Calculated properties

At the LDA level, PrZnSbO (P4/nmm) shows a magnetic moment per atom of 0.50 Bohr magnetons per atom.
According to PET-OMAD-S (machine-learned potential), VTa3Si4 (Pmm2) has an arithmetic mean of the Voigt and Reuss shear moduli of 67.23 GPa and a polycrystalline Young's modulus (Hill) of 179.8 GPa.
According to PBEsol, Ge3Si3N8 (R-3m) (-2.4% uniaxial strain along [0001]) has a lattice parameter along the a axis of 5.651 Å, a length of lattice vector c of 13.54 Å, a crystallographic density D_x of 5.509 g/cc, an average distance from each atom to its closest neighbor of 1.872 Å, a minimum first-shell coordination distance d_min of Ge of 1.859 Å and a longest center-to-vertex distance in the Ge coordination polyhedron of 1.948 Å.
According to PBE+U, GdAu6In6 (C2/m) has a lattice parameter along the a axis of 11.20 Å, a b of 9.976 Å, a length of lattice vector c of 5.901 Å and an interaxial angle β in the conventional cell of 121.3 deg.
According to revPBE, ordered Pt2Si0.5Ge0.5 (P-6m2) has an average DOS within approximately ±0.2 eV of the Fermi level of 0.466 states/eV per atom.
According to PBEsol, Ca2TiSiO6 (P4/mmm) (+0.5% uniaxial strain parallel to [110]) (remark: doubtful) has an average electron effective mass of 0.53 mₑ.
According to PET-MAD-S 1.6 (machine-learned potential), NbW3CN3 (P3m1) has an E_form of -0.42 eV atom⁻¹.
According to PET-OMAD-S (machine-learned potential), ordered Sn0.3Si0.7 (R3m) (remark: without LO-TO splitting) has an ω_max(Γ) of 463 cm-1.
According to LDA, PtPdSi2 (Pmn2_1) (-4.5% uniaxial strain parallel to [100]) has a calculated energy gap of 0.00 eV.
According to MACE-MPA-0 (machine-learned potential), ScBN2 (P3m1) (remark: doubtful: the cell is unstable against strain in DFT) has a stiffness matrix element C11 of 167.4 GPa, a stiffness matrix element C12 of 218.2 GPa, a stiffness matrix element C13 of 139.1 GPa, a stiffness matrix element C33 of 341.1 GPa and a stiffness matrix element C44 of -33.09 GPa.
At the PBE+D3(BJ) level, ordered InTe0.5Se0.5 (Cm) (56% unlike-species pairs, Cm ordering) shows a crystallographic density D_x of 5.606 g/cc, an average distance from each atom to its closest neighbor of 2.727 Å, a lattice parameter along the a axis of 21.67 Å, a b of 4.194 Å, a length of lattice vector c of 8.901 Å and an interaxial angle β in the conventional cell of 106.6 deg.
At the LDA level, TlInTe3 (R3m) shows a lowest zone-center optical phonon frequency (negative if imaginary) of 41.43 cm-1.
According to PBEsol, CoNi7Al8 (Pmmm) (ε_biax = -1% in the (001) plane) has a magnetic moment per atom of 0.03 Bohr magnetons per atom.
At the r2SCAN level, MgHg2SeTe2 (P3m1) (under +1.5% shear between [0001] and [11-20]) shows an average distance from each atom to its closest neighbor of 2.715 Å, a minimum first-shell coordination distance d_min of Te of 2.779 Å and a longest center-to-vertex distance in the Te coordination polyhedron of 2.838 Å.
According to PBE+D3(BJ), Sr2SeCl2 (Ibam) (lattice parameters set to Sr2SCl2 values) has a calculated energy gap of 2.14 eV.
At the PBEsol level, hexagonal Na3Sb (P63/mmc) shows a lattice parameter along the a axis of 5.304 Å, a length of lattice vector c of 9.430 Å, a crystallographic density D_x of 2.757 g/cc, an average distance from each atom to its closest neighbor of 3.100 Å, a minimum first-shell coordination distance d_min of Na of 3.062 Å and a longest center-to-vertex distance in the Na coordination polyhedron of 3.445 Å. Experiment gives it a = 5.36, c = 9.5 Å (α, hexagonal) and a density of 2.67 g/cm³ (hexagonal, calculated density).
At the PBEsol level, ordered SnS0.5Te0.5 (Cm) (-2% uniaxial strain parallel to [100]) shows a cell volume per atom of 26.9 A^3/atom.
According to WC, KNaH2Te2 (Pm) has a calculated lowest direct band-gap energy E_dir of 2.077 eV.
At the PBEsol level, Mg2Zn2S3Se (P3m1) shows a cell volume per atom of 21.6 A^3/atom.
At the revTPSS level, Pb2HfSnO6 (P4/mmm) (at p = 10 GPa) shows a cell volume per atom of 13.1 A^3/atom.
According to PBEsol, Au6CdZrSe6 (R3) (ε_biax = +1.5% in the (0001) plane) has a cell volume per atom of 24.6 A^3/atom.
At the PET-OMat-S (machine-learned potential) level, PtIr3Si4 (P4mm) shows a cell volume per atom of 14.3 A^3/atom.
According to MACE-MPA-0 (machine-learned potential), Ba2ZrPbO6 (Fm-3m) (ε_biax = +1% in the (111) plane) has an energy difference ΔE with respect to the unstrained lattice of 2.213 meV/atom and a direction-averaged in-plane stress σ_ip (positive for tension) of 2.210 GPa.
According to GW (G0W0 from PBE), CaF2 (Fm-3m) (+0.5% uniaxial strain along [001]) has a calculated lowest direct band-gap energy E_dir of 10.68 eV. As measured, unstrained CaF2 (Fm-3m) has a smallest direct gap of 12.1 eV (far-UV reflectance).
According to GFN1-xTB (tight binding), TiS3 (P2_1/m) (ε_biax = -0.75% in the (001) plane) has a hole effective mass m_h* harmonically averaged over directions of 1.407 mₑ. As measured, unstrained TiS3 (P21/m) has a hole mass of 0.95 m_e (along b, nano-ARPES).
At the PBE level, cubic AlP (ε_biax = +1.2% in the (110) plane) shows a cell volume per atom of 21.3 A^3/atom.
At the PBEsol level, BaSnS2 (P2_1/c) shows a lowest zone-center optical phonon frequency (negative if imaginary) of 23.64 cm-1, a mean electronic dielectric constant ε_∞ of 7.783 and a long-wavelength index of refraction (isotropic average) of 2.790.
At the PBE level, Ba3PbSn4O12 (Pmm2) shows a calculated lowest direct band-gap energy E_dir of 1.386 eV.
According to GFN1-xTB (tight binding), Sn3Ge8Si3 (Cm) (+2.25% uniaxial strain along [001]) has a cell volume per atom of 25.4 A^3/atom.
At the PBEsol level, cubic spinel CuCr2O4 shows a cell volume per atom of 10.0 A^3/atom. In experiments on CuCr2O4 (I41/amd), the volume is 10.10 Å³/atom (293 K, diffraction).
At the PET-MAD-S 1.6 (machine-learned potential) level, Rh2O3(III)-type In2O3 (ε_biax = +1.5% in the (001) plane) shows a cell volume per atom of 12.7 A^3/atom. When unstrained In2O3 (R-3c) is measured, the volume is 12.61 Å³/atom (diffraction).
According to r2SCAN, TiV2NbO8 (Pm) (remark: doubtful: it includes the strain energy of another functional's geometry) has an E_form of -2.83 eV atom⁻¹.